compound & symmetry & case & experiment & functional & result \\
\hline
BiSbSe3 & Pmn21 & - & - & HSE06+D3(BJ) & theoretical widest gap near the Fermi level 1.237 eV; theoretical gap between filled and empty levels 1.237 eV \\
MgGeO3 ilmenite & - & zinc on the germanium site, 1-in-8 replacement & undoped MgGeO3 (Pbca): optical gap = 5.68 eV (polycrystal, 295 K, diffuse reflectance) & CAM-B3LYP & theoretical widest gap near the Fermi level 4.656 eV; theoretical gap between filled and empty levels 4.004 eV; net spin moment of the cell 2 μB; largest spin moment on one atom 0.281 μB \\
GeSi2O6 & C2/c, #15 & - & - & DSH & theoretical widest gap near the Fermi level 9.755 eV; theoretical gap between filled and empty levels 9.755 eV \\
LaSF & P-6m2, #187 & selenium on the fluorine site, 1-in-18 replacement & undoped LaSF (P4/nmm): band gap = 2.8 eV (optical absorption edge) & r²SCAN+rVV10 & theoretical widest gap near the Fermi level 1.107 eV; theoretical gap between filled and empty levels 0.000 eV \\